First-principles data

Formula, Space group, Case, Functional, Remark, Result, measured
Cu2InGaO4, P-3m1, +0.5% uniaxial strain along [0001], HSE06+D3(BJ), -, theoretical smallest direct gap 2.981 eV, -
Zr3O, "R32, rhombohedral", +2.25% shear strain between [0001] and [1-100], GGA-PBE, -, mean distance to the nearest neighbour 2.268 Å; shortest distance from O to its first shell of neighbours 2.256 Å; longest distance from O to its first shell of neighbours 2.300 Å, -
SrCaNb2O6, P4/mmm, -, WC, -, energy of formation -3.08 eV per atom, -
FeNiO2, "C2/m, monoclinic", +1% uniaxial strain along [010], GGA-PBEsol, -, "largest spin moment on one atom 3.314 μB; energy relative to the unstrained cell 0.440 meV/atom; uniaxial stress, positive in tension 1.217 GPa", -
CdCl2-type CoCl2, -, -, rev-vdW-DF2, -, volume 19.9 Å³ per atom, volume = 21.09 Å³/atom (diffraction)
InBNAs, P-6m2, -, PBE+D3(BJ), doubtful, mean electronic relative permittivity 12.38; long-wavelength refractive index (mean over directions) 3.518, -
NaNi3GeSi, "Imm2, orthorhombic", -, GGA-PBE, -, net moment 0.00 μB per atom, -
EuBaHfTiO6, F-43m, "-3% biaxial strain in the (001) plane, other dimensions held", GGA-PBE, -, "largest spin moment on one atom 6.564 μB; energy relative to the unstrained cell 34.95 meV/atom; mean in-plane stress, positive in tension -14.59 GPa", -
rock salt LiCl, "Fm-3m, cubic", -, r²SCAN, -, theoretical smallest direct gap 7.440 eV, "band gap = 9.4 eV (rock salt, mostly low-temperature values)"
SrRu2As2, I4/mmm, -3% uniaxial strain along [100], GGA-PBEsol, -, lowest optical phonon at the zone centre (negative if imaginary) 100.5 cm⁻¹, -
In2ScAlO6, "R-3, rhombohedral", -, SevenNet-l3i5 (machine-learned potential), without LO-TO splitting, top optical phonon 645 cm⁻¹, -
anti-CdCl2-type Cs2O, -, "+2% biaxial strain in the (0001) plane, other dimensions held", PET-OMat-S (machine-learned potential), -, "energy relative to the unstrained cell 2.164 meV/atom; mean in-plane stress, positive in tension 0.486 GPa", -
CeAuSn, "P6_3mc, hexagonal", -, PET-OMat-S (machine-learned potential), -, volume 25.6 Å³ per atom, volume = 24.89 Å³/atom (diffraction)
ScInSiGeO7, "P1, triclinic", +1.2% biaxial strain in the (001) plane, r2SCAN+D3(BJ)-ATM, -, hole mass (harmonic mean over directions) 2.192 m_e, -
jadeite (NaAlSi2O6), -, -0.75% biaxial strain in the (001) plane, GGA-PBE, -, mean electron mass 0.43 electron masses, -
ZrCoH2, "Cmmm, orthorhombic", -, GGA-PBE, -, volume 8.8 Å³ per atom, -
ordered Ga0.2Al0.8P, "Imm2, orthorhombic", -, SCAN, doubtful: it includes the strain energy of another functional's geometry, energy of formation -0.70 eV per atom, -
ordered ZnSe0.5Te0.5, "P3m1, trigonal", -, GGA-PBE, -, mean electron mass 0.08 electron masses, -
Mn4Se3Te, Pmm2, -3.6% uniaxial strain along [100], GGA-PBE, -, "largest spin moment on one atom 3.904 μB; energy relative to the unstrained cell 6.630 meV/atom; uniaxial stress, positive in tension -2.804 GPa", -
K2PbSnI6, P4/mmm, -, GGA-PBE, -, volume 50.6 Å³ per atom, -
Ca2LaSiP, P4mm, -, LAK, -, theoretical band gap 0.28 eV, -
NbNiAl2, "I-4m2, tetragonal", -, revPBE, -, energy of formation -0.27 eV per atom, -
Mo5Ag2, "Fmmm, orthorhombic", -1.5% biaxial strain in the (001) plane, GGA-PBEsol, -, volume 15.4 Å³ per atom, -
Fe2Co3Ni, "Cm, monoclinic", +1.5% biaxial strain in the (100) plane, GGA-PBE, doubtful, energy relative to the unstrained cell 4.486 meV/atom, -